Compound, Space group, Functional, Result, lab value
rhombohedral NaSbTe₂, R-3m, r2SCAN shifted to the HSE06 gap+SOC, refractive index at long wavelengths 3.99; electronic permittivity 15.9; refractive index at 589 nm 5.56; birefringence at long wavelengths 0.640; birefringence at 589 nm 1.538; onset of direct absorption at 1 per μm 1.24 eV, -
monoclinic K₂ZrSe₂S, C2/c, r2SCAN+rVV10 shifted to the HSE06 gap, refractive index at long wavelengths 2.20; electronic permittivity 4.84; refractive index at 589 nm 2.44; birefringence at long wavelengths 0.204; birefringence at 589 nm 0.493; onset of direct absorption at 1 per μm 2.46 eV, -
V2Ru3Ge2, R3m, r2SCAN shifted to the HSE06 gap, refractive index at long wavelengths 5.07; electronic permittivity 25.7; refractive index at 589 nm 6.84; birefringence at long wavelengths 0.081; birefringence at 589 nm 0.419; onset of direct absorption at 1 per μm 1.55 eV, -
tetragonal Cu₂CdCl₄, P-42m, r2SCAN shifted to the HSE06 gap, refractive index at long wavelengths 1.88; electronic permittivity 3.54; refractive index at 589 nm 1.96; birefringence at long wavelengths 0.013; birefringence at 589 nm 0.010; onset of direct absorption at 1 per μm 2.50 eV, -
francisite-type BiCu₃O₂(SeO₃)₂Br, -, r2SCAN+rVV10 shifted to the HSE06 gap, refractive index at long wavelengths 2.05; electronic permittivity 4.21; refractive index at 589 nm 2.12; birefringence at long wavelengths 0.079; birefringence at 589 nm 0.103; Abbe number 17, -
monoclinic KAgS₂, C2/c, r2SCAN+rVV10 shifted to the HSE06 gap, refractive index at long wavelengths 2.16; electronic permittivity 4.67; refractive index at 589 nm 2.32; birefringence at long wavelengths 0.445; birefringence at 589 nm 0.569; onset of direct absorption at 1 per μm 2.48 eV, -
InAl2Br8, C2/m, r2SCAN+rVV10 shifted to the HSE06 gap, refractive index at long wavelengths 2.10; electronic permittivity 4.43; refractive index at 589 nm 1.93; birefringence at long wavelengths 0.344; birefringence at 589 nm 0.135; onset of direct absorption at 1 per μm 0.99 eV, -
KNa2TiCl6, P1, r2SCAN+U+rVV10 shifted to the HSE06 gap, refractive index at long wavelengths 1.68; electronic permittivity 2.82; refractive index at 589 nm 1.71; birefringence at long wavelengths 0.015; birefringence at 589 nm 0.018; onset of direct absorption at 1 per μm 2.86 eV, -
tetragonal Th₄NpS₁₀, I4/m, r2SCAN shifted to the HSE06 gap, refractive index at long wavelengths 2.62; electronic permittivity 6.85; refractive index at 589 nm 2.81; birefringence at long wavelengths 0.003; birefringence at 589 nm 0.011; onset of direct absorption at 1 per μm 2.45 eV, -
monoclinic Rb₂Tl₂HgBr₆, C2/m, r2SCAN+rVV10 shifted to the HSE06 gap, refractive index at long wavelengths 1.97; electronic permittivity 3.88; refractive index at 589 nm 2.08; birefringence at long wavelengths 0.059; birefringence at 589 nm 0.110; Abbe number 10, -
triclinic MnGa₂SeS₃, P1, r2SCAN shifted to the HSE06 gap, refractive index at long wavelengths 2.35; electronic permittivity 5.50; refractive index at 589 nm 2.46; birefringence at long wavelengths 0.028; birefringence at 589 nm 0.033; Abbe number 15, -
rhombohedral CsRbPtH₂, R3m, r2SCAN+rVV10 shifted to the HSE06 gap, refractive index at long wavelengths 1.90; electronic permittivity 3.61; refractive index at 589 nm 2.01; birefringence at long wavelengths 0.098; birefringence at 589 nm 0.154; Abbe number 10, -
orthorhombic Ge(PO₄)F, Pnma, r2SCAN shifted to the HSE06 gap, refractive index at long wavelengths 1.64; electronic permittivity 2.69; refractive index at 589 nm 1.65; birefringence at long wavelengths 0.038; birefringence at 589 nm 0.042; Abbe number 76, -
orthorhombic GeS, Imm2, r2SCAN+rVV10 shifted to the HSE06 gap, refractive index at long wavelengths 2.87; electronic permittivity 8.22; refractive index at 589 nm 3.26; birefringence at long wavelengths 0.159; birefringence at 589 nm 0.222; onset of direct absorption at 1 per μm 2.03 eV, "GeS (Pnma): refractive index = 3.267 (at 589 nm), electronic permittivity = 14.8 (along c)"
monoclinic BaV₂TeO₈, P2₁/c, r2SCAN shifted to the HSE06 gap, refractive index at long wavelengths 2.06; electronic permittivity 4.25; refractive index at 589 nm 2.13; birefringence at long wavelengths 0.116; birefringence at 589 nm 0.137; Abbe number 22, -
orthorhombic BaAgNpSe₃, Cmcm, r2SCAN+rVV10 shifted to the HSE06 gap, refractive index at long wavelengths 2.65; electronic permittivity 7.00; refractive index at 589 nm 2.78; birefringence at long wavelengths 0.263; birefringence at 589 nm 0.236; onset of direct absorption at 1 per μm 1.48 eV, -
Tl2SrBr4, C2/m, r2SCAN+rVV10 shifted to the HSE06 gap, refractive index at long wavelengths 2.04; electronic permittivity 4.18; refractive index at 589 nm 2.12; birefringence at long wavelengths 0.063; birefringence at 589 nm 0.070; Abbe number 19, -
cubic In₂SiF₆, Fm-3m, r2SCAN shifted to the HSE06 gap, refractive index at long wavelengths 1.72; electronic permittivity 2.96; refractive index at 589 nm 1.77; Abbe number 21; onset of direct absorption at 1 per μm 4.70 eV; calculated onset above band gap 0.01 eV, -
orthorhombic Fr₂CoF₅, Pmmm, r2SCAN+U shifted to the HSE06 gap, refractive index at long wavelengths 1.53; electronic permittivity 2.34; refractive index at 589 nm 1.55; birefringence at long wavelengths 0.012; birefringence at 589 nm 0.014; Abbe number 41, -
C11H7NO2, P-1, r2SCAN+rVV10 shifted to the HSE06 gap, refractive index at long wavelengths 1.84; electronic permittivity 3.40; refractive index at 589 nm 1.93; birefringence at long wavelengths 0.369; birefringence at 589 nm 0.442; Abbe number 9.8, -
Sr2P7Br, P21/m, r2SCAN shifted to the HSE06 gap, refractive index at long wavelengths 2.66; electronic permittivity 7.09; refractive index at 589 nm 2.92; birefringence at long wavelengths 0.079; birefringence at 589 nm 0.140; onset of direct absorption at 1 per μm 2.62 eV, -
Cu2Mg(PO4)2, C2, r2SCAN shifted to the HSE06 gap, refractive index at long wavelengths 1.75; electronic permittivity 3.08; refractive index at 589 nm 1.79; birefringence at long wavelengths 0.121; birefringence at 589 nm 0.148; Abbe number 26, -
tetragonal Rb₂SnBrCl₅, I4mm, r2SCAN+rVV10 shifted to the HSE06 gap, refractive index at long wavelengths 1.76; electronic permittivity 3.11; refractive index at 589 nm 1.80; birefringence at long wavelengths 0.025; birefringence at 589 nm 0.031; Abbe number 30, -
monoclinic Cu₃OF₅, Pc, r2SCAN shifted to the HSE06 gap, refractive index at long wavelengths 2.34; electronic permittivity 5.45; refractive index at 589 nm 3.24; birefringence at long wavelengths 0.133; birefringence at 589 nm 0.300; onset of direct absorption at 1 per μm 2.15 eV, -
tetragonal Ba₂CoGe₂O₇, P-42₁m, r2SCAN+U shifted to the HSE06 gap, refractive index at long wavelengths 1.76; electronic permittivity 3.11; refractive index at 589 nm 1.79; birefringence at long wavelengths 0.025; birefringence at 589 nm 0.024; Abbe number 41, -
tetragonal K₂CoH₅, P4/mmm, r2SCAN shifted to the HSE06 gap, refractive index at long wavelengths 1.68; electronic permittivity 2.83; refractive index at 589 nm 1.72; birefringence at long wavelengths 0.046; birefringence at 589 nm 0.057; Abbe number 27, -
cubic (NH₄)₂NbCl₆, Fm-3m, r2SCAN+rVV10 shifted to the HSE06 gap, refractive index at long wavelengths 2.02; electronic permittivity 4.07; refractive index at 589 nm 1.40; onset of direct absorption at 1 per μm 1.66 eV; calculated onset above band gap 0.22 eV; onset of direct absorption at 10 per μm 1.66 eV, -
monoclinic BaLaReN₄, P2₁/m, r2SCAN shifted to the HSE06 gap, refractive index at long wavelengths 2.36; electronic permittivity 5.55; refractive index at 589 nm 2.47; birefringence at long wavelengths 0.094; birefringence at 589 nm 0.104; Abbe number 15, -
orthorhombic Ba₂InAlTe₅, Cmc2₁, r2SCAN+rVV10 shifted to the HSE06 gap, refractive index at long wavelengths 2.80; electronic permittivity 7.87; refractive index at 589 nm 3.11; birefringence at long wavelengths 0.128; birefringence at 589 nm 0.400; onset of direct absorption at 1 per μm 1.57 eV, -
orthorhombic SiSF₂, Pnna, r2SCAN+rVV10 shifted to the HSE06 gap, refractive index at long wavelengths 1.67; electronic permittivity 2.79; refractive index at 589 nm 1.70; birefringence at long wavelengths 0.101; birefringence at 589 nm 0.111; Abbe number 38, -
rhombohedral Mn₂Ti₃Sb(PO₄)₆, R3, r2SCAN+U shifted to the HSE06 gap, refractive index at long wavelengths 1.85; electronic permittivity 3.44; refractive index at 589 nm 1.88; birefringence at long wavelengths 0.042; birefringence at 589 nm 0.154; onset of direct absorption at 1 per μm 1.99 eV, -
MgGeBr4, C2/m, r2SCAN+rVV10 shifted to the HSE06 gap, refractive index at long wavelengths 2.15; electronic permittivity 4.64; refractive index at 589 nm 2.25; birefringence at long wavelengths 0.100; birefringence at 589 nm 0.117; Abbe number 16, -